DFT results

zinc blende CdS, uniaxial strain ∥ [001]: +3% by PBEsol (remark: doubtful) -> total (electronic + ionic) dielectric constant 10.0; vs experiment: unstrained CdS (P63mc): static permittivity 8.9 (300 K)
RbCl (Fm-3m), on the lattice of KCl by PBEsol -> total (electronic + ionic) dielectric constant 4.4; vs experiment: unstrained RbCl (NaCl structure, Fm-3m): static permittivity 4.81 (298 K, at 1.6 kHz)
rutile GeO2, uniaxial strain ∥ [100]: +2% by PBEsol -> total (electronic + ionic) dielectric constant 14.4; vs experiment: unstrained GeO2 (P42/mnm): static permittivity 14.5 (single crystal, in the basal plane, infrared reflectance)
rhombohedral ordered Mg0.5Zn0.5O (R3m), biaxially strained by +1% in the (10-10) plane by PBE -> total (electronic + ionic) dielectric constant 8.0
MgCdSSe (P3m1), -1.2% biaxial strain in the (10-10) plane by PBE -> total (electronic + ionic) dielectric constant 8.6
3R-CuAlO2, biaxially strained by +1.6% in the (0001) plane, cell otherwise fixed by PBEsol -> total (electronic + ionic) dielectric constant 9.6; vs experiment: unstrained CuAlO2 (R-3m): static permittivity 5.5 (single crystal, along c, polarized infrared reflectance)
wurtzite BN, uniaxial strain ∥ [0001]: +0.5% by PBEsol -> total (electronic + ionic) dielectric constant 6.8; vs experiment: unstrained BN (hexagonal, P63/mmc): static permittivity 4.08 (ceramic, 298 K, at 1 MHz)
WSSe (Pm), -1.2% biaxial strain in the (001) plane by PBE+D3(BJ) (remark: doubtful) -> total (electronic + ionic) dielectric constant 12.5
4H-ZnS (P63mc), -3% biaxial strain in the (0001) plane by PBE -> total (electronic + ionic) dielectric constant 8.8; vs experiment: unstrained ZnS (phase not stated): static permittivity 8.6 (at 94 GHz)
NaCl by LDA -> total (electronic + ionic) dielectric constant 5.5; vs experiment: static permittivity 5.85 (single crystal, static)
cubic CsBr (Fm-3m), cell parameters taken from CsCl by PBEsol -> total (electronic + ionic) dielectric constant 4.8; vs experiment: unstrained CsBr (CsCl structure, Pm-3m): static permittivity 6.74 (350 K)
monoclinic ordered AlP0.75As0.25 (Cm) by PBEsol -> total (electronic + ionic) dielectric constant 10.8
trigonal ordered ScIn0.5Ga0.5O3 (P-3m1), uniaxial strain ∥ [0001]: +1.5% by PBE -> total (electronic + ionic) dielectric constant 34.1
orthorhombic InGaAlP3 (Imm2), biaxially strained by +2% in the (001) plane by PBEsol -> total (electronic + ionic) dielectric constant 12.8
tetragonal Al3As2Sb (I-4m2), biaxially strained by -2% in the (001) plane by r²SCAN -> total (electronic + ionic) dielectric constant 10.7
spinel Ge3N4 by PBE -> total (electronic + ionic) dielectric constant 16.4; vs experiment: Ge3N4 (phase not stated): static permittivity 6.5 (film)
tetragonal ordered Hf0.5Zr0.5O2 (P-4m2) by PBE (remark: doubtful) -> total (electronic + ionic) dielectric constant 137.8; vs experiment: Hf0.5Zr0.5O2 (alloy, Pca21): static permittivity 33.66 (at 100 kHz, 12 nm ALD ferroelectric film between TiN electrodes, annealed at 500 °C, from butterfly-shaped voltage sweep, capacitance-voltage)
alpha-V2O5 (Pmmn), at a pressure of 1 GPa by r2SCAN+D3(BJ)-ATM -> total (electronic + ionic) dielectric constant 18.2; vs experiment: V2O5 (Pmmn) at ambient pressure: static permittivity 13.84
trigonal YAl3N4 (P3m1) by PBE -> total (electronic + ionic) dielectric constant 11.1
LaYO3 (P3m1), -2.4% biaxial strain in the (11-20) plane by PBE -> total (electronic + ionic) dielectric constant 22.8; vs experiment: LaYO3 (Pnma): static permittivity 29 (film, La2O3 and Y2O3 combined 1:1)
AlBN2 (Cm), -0.5% biaxial strain in the (001) plane by PBE -> total (electronic + ionic) dielectric constant 10.7
rhombohedral ordered In0.5Ga0.25Al0.25P (R3m), at a pressure of 3 GPa by PBEsol (remark: doubtful) -> total (electronic + ionic) dielectric constant 12.5
CaH2O2 (P-3m1), +1.5% biaxial strain in the (0001) plane, other dimensions held by PBE+D3(BJ) -> total (electronic + ionic) dielectric constant 9.3
3C-AlN by r²SCAN -> total (electronic + ionic) dielectric constant 8.0; vs experiment: AlN (F-43m): static permittivity 8.07 (film, from the ellipsometric dielectric function)